Calculated properties

B2 TiOs (Pm-3m) | LAK | energy of formation -0.86 eV per atom
Ag4V2O7 (Pbca) | revPBE+D3 | lattice constant a 10.856 Å | lattice constant b 14.048 Å | lattice constant c 18.715 Å
gallium antimonide (GaSb) | vdW-DF3-opt2 | longitudinal speed of sound 3.98 km/s | transverse speed of sound 2.32 km/s | Debye temperature 246 K [lab value: longitudinal speed of sound = 4.3 km/s, transverse speed of sound = 2.52 km/s, Debye temperature = 265 K]
monoclinic S3 Sn1 Tl2 (C2/m, no. 12) | PBEsol | calculated least direct gap 0.61 eV [lab value: band gap = 1.44 eV (monoclinic)]
α-PdSn2 | HSE06 | volume 21.7 Å³ per atom [lab value: volume = 21.37 Å³/atom (diffraction)]
sodium chloride (NaCl) | PBE | volume 23.1 Å³ per atom [lab value: volume = 21.99 Å³/atom (293 K, diffraction)]
CsCl-type cesium bromide | optB88-vdW | energy of formation -1.93 eV per atom [lab value: formation enthalpy = -395 kJ/mol (298 K)]
monoclinic Co1 Li3 Mn1 Ni1 O6 (C2, no. 5) | rVV10 | calculated least direct gap 0.85 eV
alpha-titanium(III) oxide | r²SCANh | bulk modulus 203 GPa [lab value: bulk modulus = 206 GPa (powder, synchrotron X-ray diffraction in a diamond anvil cell)]
chromium aluminum carbide MAX phase | BLYP | isotropic shear modulus 113 GPa | isotropic Young's modulus 273 GPa | isotropic Poisson's ratio 0.204 | elastic constant C11 302 GPa | elastic constant C12 62.3 GPa | elastic constant C13 86.0 GPa [lab value: shear modulus = 121 GPa (ceramic), Young's modulus = 282 GPa (polycrystal, parallel to compaction direction, sample density 4.94 g/cm3), Poisson's ratio = 0.2]
tetragonal calcium tungstate (CaWO4) (I41/a, no. 88) | optB86b-vdW | elastic constant C33 130 GPa | elastic constant C44 32.3 GPa | elastic constant C66 38.7 GPa [lab value: C33 = 128 GPa (single crystal, 293 K), C44 = 34 GPa (single crystal, 293 K), C66 = 44.9 GPa (single crystal, 293 K)]
defect chalcopyrite zinc indium telluride | BEEF-vdW | calculated least direct gap 0.80 eV [lab value: smallest direct gap = 1.87 eV (reflectivity)]